Simulation summary

formula & space group & expt. & theory & bulk modulus B [GPa] \\
\hline
hexagonal gadolinium(III) chloride & P6$_3$/m, no. 176 & - & r²SCAN & 39 \\
AlB2-type CrB2 & P6/mmm & bulk modulus = 240.2 GPa (single crystal, 300 K, rectangular parallelepiped resonance) & PBEsol & 276 \\